Simulation summary

HSE06 hybrid DFT predicts that Ag<sub>2</sub>MgSiS<sub>4</sub> [I-4] has a computed E<sub>g</sub>^dir of 3.19 eV and a computed electronic band gap E<sub>g</sub> with SOC included of 2.93 eV.
r2SCAN meta-GGA gives PbAs<sub>2</sub>O<sub>6</sub> (0001) [P-31m] an IP of 5.63 eV.
band alignment in G0W0 (on r²SCAN's bands) predicts that MgZn<sub>4</sub>O<sub>5</sub> (310) [I4/m] has an IP (G0W0) of 6.40 eV and a G0W0 electron affinity of the most stable surface of 2.85 eV. When Zn0.8Mg0.2O (P63mc) is measured, the electron affinity is 3.7 eV (film, UPS and UV-vis Tauc gap).
r²SCAN+rVV10 gives AgTaO<sub>3</sub> (001) [C2/m] (remark: about 1.4 eV more on a face of like energy) an electron affinity χ from a semilocal functional of 3.69 eV and a semi-local DFT ionization potential (IP) of 5.84 eV.
r2SCAN meta-GGA predicts that Ba2UO3N [Immm] has a theoretical density of 7.36 g/cm³, a decomposition energy ΔE<sub>d</sub> (compound minus competing phases) of -28 meV atom⁻¹ and a cohesive energy of 6.11 eV atom⁻¹.
r2SCAN meta-GGA gives Ir<sub>2</sub>Pd (013) [Immm] (slab: large) a r2SCAN-calculated oxygen adsorption energy ΔE_O of 0.37 eV.
r²SCAN+rVV10 gives MgHgSn<sub>2</sub>As<sub>4</sub> [I-4] a theoretical density of 5.71 g/cm³, a decomposition energy ΔE<sub>d</sub> (compound minus competing phases) of 13 meV atom⁻¹ and a cohesive energy of 2.93 eV atom⁻¹.
HSE06 hybrid DFT gives K<sub>2</sub>BaSnTe<sub>4</sub> [I-42m] a magnetization M of 0.00 μ_B/atom.